Computed values

Experimentally, unstrained CdGa2O4 (Fd-3m) has a band gap of 3.5 eV (powder, diffuse reflectance). Calculations on spinel CdGa2O4 (Fd-3m) (+1% biaxial strain in the (001) plane, other dimensions held) with HSE06@PBE yield a computed electronic band gap of 3.15 eV. With DFT (PBE), we obtain for Ba2 Nb1 O6 Sc1 (P4/mmm) (-1.6% biaxial strain parallel to (001)) a computed electronic band gap of 0.38 eV. With PET-OMAD-S (machine-learned potential), we obtain for Sc5N4P (C2/m) a heat of formation of -1.85 eV per atom. Calculations on Al1 Ga5 P3 Sb3 (R3) with PET-OMat-S (machine-learned potential) yield a VRH shear modulus G of 29.60 GPa, a VRH Young's modulus of 75.44 GPa, an elastic constant C11 of 97.34 GPa, an elastic constant C12 of 38.65 GPa, an elastic constant C13 of 26.50 GPa and an elastic constant C33 of 124.6 GPa. With DFT (PBE), we obtain for Ga1 In1 Te2 (I222) (-1% biaxial strain parallel to (010)) a strain energy E_s of 0.911 meV atom⁻¹ and a ⟨σ_∥⟩ (tension positive) of -0.434 GPa. Calculations on Cd1 S1 Se1 Zn1 (P3m1) (-1% biaxial strain parallel to (0001)) with DFT (PBE) (remark: without LO-TO splitting) yield a maximum zone-center phonon frequency (no LO-TO splitting) of 266 cm-1. With DFT-LDA, we obtain for Mo1 Ta1 W1 (Fmm2) (+0.8% biaxial strain parallel to (001)) a density of states N(E) averaged over approximately E_F ± 0.2 eV of 0.471 states/eV per atom, an average electron speed at the Fermi level of 7.948 10⁵ m/s, a strain energy E_s of 2.676 meV atom⁻¹ and a ⟨σ_∥⟩ (tension positive) of 3.354 GPa. Experiment gives unstrained ZnIn2Te4 (I-4) a band gap of 1.4 eV (indirect, photoconductivity). With HSE06@PBE, we obtain for defect chalcopyrite ZnIn₂Te₄ (-1.6% biaxial strain parallel to (001)) a computed electronic band gap of 1.42 eV. Calculations on LiBiHfPbO6 (F-43m) (at 9 GPa) with PET-OMat-S (machine-learned potential) yield a cell volume per atom of 13.6 Å3/atom. With SevenNet-l3i5 (machine-learned potential), we obtain for Ag2 O21 Ta8 (C2/m) (remark: without LO-TO splitting) a maximum zone-center phonon frequency (no LO-TO splitting) of 887 cm-1. Calculations on Au1 Cu1 Hg2 Si2 (F222) with DFT (PBE) yield a density of states N(E) averaged over approximately E_F ± 0.2 eV of 0.362 states/eV per atom. Calculations on Ge2 N3 Na1 (Cmc2₁) (under uniaxial strain of -2.25% in the [010] direction, other dimensions fixed) with MACE-MPA-0 (machine-learned potential) yield a strain energy E_s of 4.526 meV atom⁻¹ and a uniaxial stress σ (positive in tension) of -5.324 GPa.